## AuTlTe₂ in I4̄m2
MACE-MPA-0 (machine-learned potential) results
remark: without LO-TO splitting
highest optical phonon frequency at Γ: 112 cm^-1

## B1 indium mononitride
GGA-PBE results
remark: without LO-TO splitting
highest optical phonon frequency at Γ: 248 cm^-1
lab value: InN (F-43m): highest zone-centre phonon 457 cm⁻¹ (film, Raman scattering)

## Li₂MnN₂ in P3̄m1, +1.5% strain along the [11̄00] axis, no transverse cell relaxation
r²SCAN results
remark: without LO-TO splitting
highest optical phonon frequency at Γ: 677 cm^-1

## AlB2-type YB2 in P6/mmm
GGA-PBE results
remark: without LO-TO splitting
highest optical phonon frequency at Γ: 603 cm^-1

## fluorite-type titanium(II) hydride, under 3 GPa pressure
GGA-PBE results
remark: without LO-TO splitting
highest optical phonon frequency at Γ: 1313 cm^-1

## Cd2SSe in P3m1
GGA-PBEsol results
remark: without LO-TO splitting
highest optical phonon frequency at Γ: 263 cm^-1

## HfSi₅N₈ in I4̄
GFN1-xTB (tight binding) results
remark: without LO-TO splitting
highest optical phonon frequency at Γ: 855 cm^-1

## LuScO₂Br₂ in P4mm
PBE+D3(BJ) results
remark: without LO-TO splitting
highest optical phonon frequency at Γ: 582 cm^-1